First-principles data

cobalt aluminum silicide (Co6AlSi) (P4/mmm, No. 123)
functional: DFT (PBEsol)
lattice constant a: 3.633 Å
unit-cell parameter c: 6.442 Å

L12-ordered Au3Cu
functional: r2SCAN+SOC
mean density of states in a window of roughly ±0.4 eV centred on E_F: 0.295 states/eV per atom

lanthanum vanadium nickel phosphide (LaVNiP2) (I-4m2, No. 119), (100) facet, 3.8 Å thin film
functional: r2SCAN meta-GGA
average nearest-neighbor distance: 2.373 Å
separation of the film's two opposite outermost atomic planes: 4.493 Å
minimum nearest-neighbour distance: 2.170 Å

calcium chromium nitride (Ca3CrN3) (Cmcm, No. 63), (001) facet, 5.0 Å thin film
functional: DFT-LDA
electron affinity (EA): 2.2 eV

barium aluminum niobium oxide (Ba2AlNbO6) (Fm-3m, No. 225)
functional: DFT (PBEsol)
calculated widest band gap in the vicinity of the Fermi level: 3.090 eV
calculated E_LUMO − E_HOMO: 3.090 eV

L12 Ni3Ge (Pm-3m), (311) surface, 4.3 Å film
functional: r2SCAN meta-GGA
mean density of states in a window of roughly ±0.2 eV centred on E_F: 0.997 states/eV per atom

barium scandium palladium antimonide (Ba2ScPd4Sb3) (P-4m2, No. 115), neutral vacancy on the barium sublattice, 30-atom host supercell, chemical potentials taken from the elemental phases
functional: DFT (PBEsol)
formation energy E_f: 3.4 eV

titanium gallium nitride (Ti6GaN) (R-3, No. 148), (11-20) facet, 11.5 Å thin film
functional: DFT-LDA
vacuum work function: 3.6 eV

WMoS2Se2 (Pmn21, No. 31), substitutional chromium impurity at the tungsten site, on 1 of 4 sublattice sites
functional: SCAN+rVV10
calculated widest band gap in the vicinity of the Fermi level: 0.823 eV
calculated E_LUMO − E_HOMO: 0.823 eV
measured: WMoS2Se2 (alloy, P63/mmc): optical gap 1.74 eV (nanostructure, UV-Vis absorbance)

Li2PbSnS2Se2 (C2, No. 5), neutral interstitial hydrogen atom, 32-atom host supercell, chemical potentials taken from the elemental phases
functional: r2SCAN+rVV10
formation energy E_f: 1.6 eV

ε-InSe (P-6m2), Cr substituting for In (site 1 of 2), 25% Cr
functional: TASK
remark: doubtful: the moment doesn't fit the electron count, so bands are partly filled on this k-mesh
M_tot per cell: 3.51 μ_B
highest spin magnetic moment among all atomic sites: 3.421 μ_B

tungsten boride (W2B) (I4/mcm, No. 140), substitutional oxygen impurity at the boron site, 25% O doping
functional: HSE06 hybrid DFT
mean density of states in a window of roughly ±0.4 eV centred on E_F: 0.388 states/eV per atom